First-principles data

At the GGA-PBE level, ordered Sn0.5Si0.125Ge0.375 (Cm) shows a mean bond length at the Ge site for 4-fold coordination of 2.624 Å and a mean bond length at the Si site for 4-fold coordination of 2.583 Å.

At the PBE+D3(BJ) level, a nanosheet of Sb2 Te3 (R-3m) (2 layers) shows a calculated band gap of 0.39 eV. In the lab, bulk Sb2 Te3 (layered quintuple-layer structure, R-3m) shows a band gap of 0.2 eV (scanning tunneling spectroscopy).